{"compound": "tetragonal PbAl2TiO6 (lead aluminum titanium oxide)", "space_group": "P4/mmm", "method": "MACE-MPA-0 (machine-learned potential)", "Voigt–Reuss–Hill shear modulus [GPa]": 84.57, "polycrystalline Young's modulus (Hill) [GPa]": 217.4, "elastic stiffness c11 [GPa]": 274.5, "elastic stiffness c12 [GPa]": 144.8, "elastic stiffness c13 [GPa]": 105.7, "elastic stiffness c33 [GPa]": 264.5}
{"compound": "SSe3SnTi", "system": "2D sheet, +2% uniaxial strain along the shortest lattice vector", "method": "DFT (r2SCAN)", "work function Φ [eV]": 6.13}
{"compound": "tetragonal LaYCu2Sb4 (lanthanum yttrium copper antimonide)", "space_group": "P4mm", "method": "SevenNet-l3i5 (machine-learned potential)", "ΔH_f [eV per atom]": -0.68}
{"compound": "CsCl-type MnZn", "method": "DFT (PBE)", "remark": "not the ground state", "density [g/cm^3]": 7.409, "mean nearest-neighbor separation [Å]": 2.597, "unit-cell parameter a [Å]": 2.999, "average distance from the Mn site to its 8 nearest neighbors [Å]": 2.597, "experimental value": "a = 3.07 Å (diffraction)"}
{"compound": "tetragonal KLaSn2O6 (potassium lanthanum tin oxide)", "space_group": "P4/mmm", "system": "starting from the P4/mmm structure", "method": "MACE-MPA-0+D3(BJ) (machine-learned potential)", "ΔH_f [eV per atom]": -2.39}
{"compound": "AlScInN3", "space_group": "Imm2", "method": "DFT (PBEsol)", "V/N [Å³/atom]": 10.8}
{"compound": "ZnSnSb2", "space_group": "I-42d", "method": "PET-MAD-S 1.6 (machine-learned potential)", "remark": "without LO-TO splitting", "highest Γ-point phonon frequency [cm-1]": 203}
{"compound": "cubic Sr2SnTiO6 (strontium tin titanium oxide)", "space_group": "Fm-3m", "system": "-1.2% axial strain in the [110] direction", "method": "rigid-ion Morse (force field)", "V/N [Å³/atom]": 12.7}
{"compound": "monoclinic ordered Sn0.75Ge0.25S", "space_group": "Cm", "method": "rev-vdW-DF2", "average distance from the S site to its 4 nearest neighbors [Å]": 2.712}
{"compound": "Sn5CuO6", "space_group": "Pm", "method": "r²SCAN+D3(BJ)", "ΔH_f [eV per atom]": -1.26}
{"compound": "tetragonal HfO3Sr", "space_group": "I4/mcm", "system": "+4.5% biaxial strain parallel to (001)", "method": "DFT (PBE)", "avg. in-plane stress (+ = tension) [GPa]": 11.53}
{"compound": "Ga3AlAs4", "space_group": "R3m", "system": "-1% uniaxial strain along [1-100]", "method": "DFT (PBEsol)", "V/N [Å³/atom]": 22.6}